DFT results

Calculations on Hf5In (space group #123) with DFT-r2SCAN yield a resistivity times mean free path, ρλ (along c) of 44.50 10⁻¹⁶ Ω m².

Calculations on RbCuC2 (space group P42/mmc) with DFT-HSE06 (remark: doubtful: two programs disagree under PBEsol) yield a lattice constant c of 8.506 Å. In experiments on it, c = 8.326 Å (X-ray powder diffraction).

Calculations on MgSiO3 (space group #161) with PET-OMat-S (machine-learned potential) yield a volume of 8.6 Å³ per atom. In experiments on MgSiO3 (Pbca), the volume is 10.42 Å³/atom (diffraction).

With DFT-PBEsol, we obtain for ordered In0.25Ga0.5Al0.25Sb0.5As0.5 (space group #8) (-2% [001] uniaxial strain) a volume of 26.7 Å³ per atom.

With DFT-PBEsol, we obtain for ordered CuGaS0.5Se1.5 (space group #5) a formation energy of -0.49 eV per atom.

Calculations on CsRbBr2F2 (space group I4mm) (at 3 GPa) with PET-MAD-S 1.6 (machine-learned potential) yield a volume of 26.0 Å³ per atom.

With MACE-MPA-0 (machine-learned potential), we obtain for MgCd2BiClI2 (space group #6) a bulk modulus of 12 GPa.

With SCAN+rVV10, we obtain for Zn2In2O5 (space group R3m) a mean electron effective mass of 0.18 electron masses.

Calculations on BaMg2S3 (space group #71) with DD-RSH-CAM yield a calculated smallest direct gap of 3.769 eV.

Calculations on Cs2LiScCl6 (space group #164) with DFT-r2SCAN yield a volume of 28.6 Å³ per atom. In the lab, Cs2LiScCl6 (R-3m) shows a volume of 27.66 Å³/atom (diffraction).

With r²SCAN+D4, we obtain for Cu2SbPS8 (space group #5) a hole mass (harmonic mean over directions) of 1.812 m_e and an energy of mixing from CuPS4 and CuSbS4 in the P-1 structure of -1.984 meV/atom.

With DFT-PBEsol, we obtain for VTl2F4 (space group #139) (+0.8% (001) biaxial strain) a density of states within about 0.2 eV of the Fermi level of 0.486 states/eV per atom, a spin polarisation near the Fermi level of 75.31 %, a largest spin moment on one atom of 2.101 μB, an energy relative to the unstrained cell of 0.412 meV/atom and a mean in-plane stress, positive in tension of 0.566 GPa.

With r²SCAN+D4, we obtain for In3Al3NP5 (space group P3m1) a volume of 21.1 Å³ per atom.

With DFT-PBEsol, we obtain for MoCu2 (space group R-3m) (remark: without LO-TO splitting) a highest zone-center phonon frequency of 232 cm⁻¹.

With DFT-PBEsol, we obtain for Ta2Nb (space group #129) (remark: without LO-TO splitting) a highest zone-center phonon frequency of 205 cm⁻¹.

With DFT-r2SCAN, we obtain for RbKZnSn (space group #11) (+1.2% (001) biaxial strain) an energy relative to the unstrained cell of 0.442 meV/atom and a mean in-plane stress, positive in tension of 0.154 GPa.

With PBEsol+D3(BJ), we obtain for Li2TlAlSe4 (space group #82) a mean electron effective mass of 0.26 electron masses.

With DFT-r2SCAN, we obtain for ordered In0.2Al0.8Sb (space group #8) a mean distance from the In site to its 4 nearest neighbours of 2.814 Å.

With DFT-HSE06, we obtain for V2CuAl (space group #139) a density of states within about 0.2 eV of the Fermi level of 0.507 states/eV per atom and a mean Fermi velocity of 4.558 10⁵ m/s.

Calculations on CaP4 (space group #14) with DFT-PBEsol (remark: doubtful) yield a mean electronic relative permittivity of 9.547 and a long-wavelength refractive index (mean over directions) of 3.090.

Calculations on BaPdH2 (space group #166) with DFT-r2SCAN (remark: without LO-TO splitting) yield a highest zone-center phonon frequency of 1841 cm⁻¹.

Calculations on Hf2ScN (space group #194) (+1.2% [11-20] uniaxial strain) with DFT-r2SCAN (remark: without LO-TO splitting) yield a highest zone-center phonon frequency of 482 cm⁻¹.

Calculations on Cs2AuBr (space group P4/mmm) with DFT-r2SCAN yield a hole mass (harmonic mean over directions) of 0.610 m_e.

Calculations on FeMn4 (space group #87) with DFT-PBEsol yield a net magnetic moment of 0.00 μB per atom.